Computed values

Al7BN8 (Cm) was studied in DFT-r2SCAN, where its mass per unit volume equals 3.30 g/cm³, its energy relative to the most stable decomposition products equals 136 meV per atom and its atomisation energy per atom equals 5.82 eV atom⁻¹. Mg3N2 (Ia-3) (temperature: 300, grain: 50) was studied in Boltzmann equation in PET-MAD, on a structure that the potential relaxed and DFT didn't, where its directionally averaged lattice contribution to the thermal conductivity at 300 K (MLFF + BTE) equals 14.23 W/mK, its lattice thermal conductivity along the most conductive direction at 300 K from the Boltzmann transport equation with a machine-learned potential equals 14.23 W/mK, its smallest eigenvalue of κ_lat (ML potential, phonon BTE, T = 300 K) equals 14.23 W/mK, its κL,max/κL,min at 300 K (MLIP, BTE) equals 1.00, its κL,avg (300 K, isotopically pure, BTE, MLIP) equals 14.52 W/mK and its avg. phonon linewidth/frequency (300 K, BTE, ML potential) equals 1.16 %. Y2SiTe (R-3m, no. 166) (temperature: 300) was studied in DFT-HSE06, where its proportion of heat-carrying phonon scattering due to 4-phonon interactions at 300 K (Peierls-Boltzmann equation, HSE06 hybrid functional) equals 13.4 % and its phonon mean free path at 50% cumulative lattice thermal conductivity at 300 K (BTE, HSE06) equals 38.6 nm. Within PBE0, CaAs2O6 (P-31m, no. 162) (remark: without LO-TO splitting) is found to have a highest phonon wavenumber at q = 0 (without LO–TO splitting) of 776 cm-1. TaCuRb2Te4 (Fddd, no. 70) was studied in strained cells' levels (r2SCAN, without spin-orbit coupling), where its conduction-band deformation potential equals 0.5 eV. Within DFT-r2SCAN, Ti3TlTe6 (P-3m1, no. 164) is found to have a total magnetic moment per atom of 0.00 μ_B/atom. Mo3InMn2Se8 (R-3m, no. 166) was studied in DFT-HSE06, where its theoretical min. direct gap equals 1.45 eV. Within Boltzmann equation in r2SCAN+rVV10, ordered Mg0.4Cd0.2Zn0.4Te (I-4m2, no. 119) is found to have a ratio of coherence conductivity κc to total lattice thermal conductivity κL at 300 K (BTE with the r2SCAN functional) of 2.10 %, a ratio of maximum to minimum directional lattice thermal conductivity at 300 K from the Boltzmann transport equation with the r2SCAN functional of 1.71, a lattice thermal conductivity along the least conductive direction at 300 K (BTE, r2SCAN) of 3.79 W/mK, a mean fractional phonon linewidth at T = 300 K from r²SCAN Boltzmann transport calculations of 1.22 % and a mean κ_lat at T = 300 K obtained by solving the phonon Boltzmann equation with r2SCAN force constants of 5.57 W/mK. Within optB86b-vdW, ZrCl (R-3m) is found to have a cell volume per atom of 22.4 Å³/atom. Experiment gives it a volume of 22.37 Å³/atom (diffraction). tetragonal lanthanum oxyfluoride was studied in r2SCAN with independent particles and HSE06's gap, at 589 nm, where its birefringence Δn at 589 nm for a photon energy below the direct gap equals 0.046 and its refractive index at 589 nm (for photon energies below the direct gap) equals 1.82. The (110) surface of SrNiSn2 (Cmcm) (no spin) was studied in r2SCAN+rVV10, where its WF equals 3.12 eV. PtSrLi4(201) (Pmma, no. 51) was studied in DFT-r2SCAN, where its WF equals 2.81 eV. The (10-14) surface of YZnSn (P63/mmc) was studied in r2SCAN+rVV10, where its surface energy σ equals 1.22 J/m^2. Within DFT-r2SCAN, Zn6Au4Sr (P-6m2, no. 187) is found to have an enthalpy of formation of -0.37 eV atom⁻¹. NaCl-type ytterbium phosphide was studied in DFT-r2SCAN, where its enthalpy of formation equals -1.44 eV atom⁻¹. Within DFT-r2SCAN, Mn5Ga6 (C2/m) is found to have a cell volume per atom of 15.0 Å³/atom. AcSiSe3 (P21/c) was studied in r2SCAN+D4, where its total magnetic moment per atom equals 0.00 μ_B/atom. cubic In5AgS8 was studied in r2SCAN+rVV10, where its enthalpy of formation equals -0.73 eV atom⁻¹. Within DFT-r2SCAN, TiSn2O6 (P42/mnm) is found to have a lattice thermal conductivity along the most conductive direction at 300 K (BTE, r2SCAN) of 21.08 W/mK. ReCr8 (I4/mmm, no. 139) was studied in DFT-r2SCAN, where its theoretical bandgap energy equals 0.00 eV. sodium orthoantimonate (P2/c, no. 13) was studied in DFT-r2SCAN, where its lattice thermal conductivity κa at 300 K from r2SCAN BTE calculations equals 3.30 W/mK, its b-axis lattice thermal conductivity at 300 K from the Boltzmann transport equation with r2SCAN equals 2.63 W/mK, its phonon thermal conductivity along the c axis at 300 K from r2SCAN Boltzmann transport calculations equals 4.07 W/mK, its thermal-conductivity-weighted median phonon mean free path at 300 K from r2SCAN BTE calculations equals 19.5 nm, its isotopically pure average lattice thermal conductivity at 300 K (r2SCAN, BTE) equals 3.33 W/mK and its Γ_4ph/Γ_total of heat-carrying phonons at 300 K (r2SCAN, BTE) equals 18.9 %. Within DFT-r2SCAN, PtRb2O2 (Immm, no. 71) is found to have a mass per unit volume of 7.27 g/cm³, an energy relative to the most stable decomposition products of 19 meV per atom and an atomisation energy per atom of 3.72 eV atom⁻¹. Ag2HgSiTeS3 (Cm) was studied in r2SCAN+rVV10, where its bulk modulus K equals 50 GPa. Within DFT-r2SCAN, ordered Hf0.5Zr0.5C (P4/mmm, no. 123) is found to have a total magnetic moment per atom of 0.00 μ_B/atom. BaSbTe3 (P212121) was studied in DFT-r2SCAN, where its shear modulus equals 13 GPa and its Young's modulus E equals 34 GPa. Pu4C2Cl5 (Immm) was studied in DFT-r2SCAN, where its cell volume per atom equals 22.5 Å³/atom. Within DFT-r2SCAN, CuBF5 (C2/c, no. 15) is found to have a site magnetic moment (max.) of 0.76 μB, a volume magnetization μ0M of 0.00 T and an energy change from FM to the most stable non-FM ordering of -18 meV per magnetic atom. RhTaP(012) (Pnma, no. 62) was studied in DFT-r2SCAN, where its WF equals 4.41 eV. Within Meep, on r2SCAN, Ti4CN3 (R-3m, no. 166) is found to have an extinction ratio of the wire-grid polariser at a wavelength of 365 nm of 19.1 dB and a WGP transmittance at 365 nm of 69 %. Within PBE0, CaLu2O4 (Cmcm) (remark: without LO-TO splitting) is found to have a highest phonon wavenumber at q = 0 (without LO–TO splitting) of 624 cm-1. Sc6Ni2Cd (Immm) was studied in r2SCAN, from the optical spectrum, where its intraband plasma frequency equals 1.50 eV. ZnLi2SiTe4 (I-42m, no. 121) (carriers: electrons) was studied in DFT-HSE06, where its HSE06 conduction-band effective mass in the light-mass direction equals 0.28 m_0, its HSE06 conduction-band effective mass in the heavy-mass direction equals 0.33 m_0, its assured m*_DOS,e (HSE06) equals 0.41 m_0, its n-type Fermi surface complexity factor Nv*K* from HSE06 equals 2.1, its assured HSE06 conduction-band complexity factor equals 1.9 and its HSE06 minimum direct CB1–CB2 splitting near the CBM equals 0.80 eV.